Simulation summary

Calculations on a slab model of the (100) surface of SrMgAg5 (about 7 Å thick, with Au for the outermost Ag) with r2SCAN yield a theoretical E_gap of 0.00 eV.

With M06-SX, we obtain for AlGaGe2S6 (#149) a theoretical E_gap of 2.46 eV.

Calculations on the (0 1 0) CdZnSSe surface (#6) (18.1 Å film) with PBEsol yield a theoretical E_gap of 1.41 eV. Experiment gives Cd0.5Zn0.5S0.5Se0.5 (wurtzite, P63mc) a band gap of 2.43 eV (film, 300 K, optical transmission).

With HSE12s, we obtain for the (100) surface of KAuSe (Cmcm) (9.7 Å film) a theoretical E_gap of 2.57 eV.

Calculations on RbSnCl3 (#11) with HSEsol yield a theoretical E_gap of 3.78 eV.

Calculations on the (1 0 1) NbMo4 surface (#87) (8.6 Å film) with rev-vdW-DF2 yield a theoretical E_gap of 0.00 eV.

Calculations on CdSiPAs (#9) with PBE0 yield a theoretical E_gap of 2.54 eV.

Calculations on the (1 0 0) TiWCu surface (#129) (7.8 Å film) with HSE06 yield a theoretical E_gap of 0.00 eV.

With HSE06, we obtain for the (1 0 0) CaC2-type BaO2 surface (20.8 Å film) a theoretical E_gap of 3.01 eV.

With r2SCAN+SOC, we obtain for Pd3In (Pm-3m) a theoretical E_gap of 0.00 eV.

Calculations on PtSeO4 (#63) with mBEEF yield a theoretical E_gap of 0.32 eV.

Calculations on ZrNbGa (#139) with PBEsol yield a theoretical E_gap of 0.00 eV.

With TPSS, we obtain for Ca4ZnCdN4 (#65) a theoretical E_gap of 0.36 eV.

Calculations on MgTi4Rh5 (#123) with optB88-vdW yield a theoretical E_gap of 0.00 eV.

Calculations on the (110) surface of Rh2NiSn (Fm-3m) (4.3 Å film) with HSE06 yield a theoretical E_gap of 0.00 eV.

Calculations on the (11-20) Y2SiSe surface (#166) (12.1 Å film) with HSE06 yield a theoretical E_gap of 0.00 eV.

Calculations on Rb2Te5 (#12) with HSE06 yield a theoretical E_gap of 1.02 eV.

With HSE03, we obtain for the (1 1 0) Al2SiSe surface (#122) (10.1 Å film) a theoretical E_gap of 0.96 eV.

With HSE06, we obtain for a slab model of the (010) surface of Ca2VO4 (about 14 Å thick (on the ordered crystal's own axes)) a theoretical E_gap of 3.17 eV.

Calculations on YSc5Ni2Zn4 (#12) with HSE06 yield a theoretical E_gap of 0.00 eV.

With TASK, we obtain for Ba3TaTi2O9 (P-3m1) a theoretical E_gap of 0.00 eV.

With optB88-vdW, we obtain for the (110) surface of NbNi (P4/mmm) (3.8 Å film) a theoretical E_gap of 0.00 eV.

With r2SCAN, we obtain for Ba2TbSbO6 (#225) a theoretical E_gap of 1.36 eV.

With HISS+SOC, we obtain for KAl2NbO6 (C2/c) a theoretical E_gap of 6.59 eV.

With LDA, we obtain for a slab model of the (11-20) surface of ordered W0.5Mo0.5Ge (about 10 Å thick, with As for the outermost Ge) a theoretical E_gap of 0.00 eV.

Calculations on the (0 1 0) Si5CGe4 surface (#8) (5.6 Å film) with HSE06 yield a theoretical E_gap of 0.00 eV.

With MS-PBEl, we obtain for a slab model of the (11-20) surface of Ga4BP4Sb (about 8 Å thick (on the ordered crystal's own axes)) a theoretical E_gap of 0.55 eV.

With HISS, we obtain for the (0 0 1) BaPt4B4 surface (#87) (3.5 Å film) a theoretical E_gap of 0.00 eV.

Calculations on the (11-20) Ag2CuAl2 surface (#160) (4.3 Å film) with HISS yield a theoretical E_gap of 0.00 eV.

Calculations on a two-dimensional structure of GaSnTe (#166) (1 layer) with vdW-DF-cx yield a theoretical E_gap of 0.00 eV.

Calculations on Nb2VAu (#123) with MGGAC yield a theoretical E_gap of 0.00 eV.

With HSE06, we obtain for the (010) surface of InAlS2 (Ima2) (18.0 Å film) a theoretical E_gap of 1.90 eV.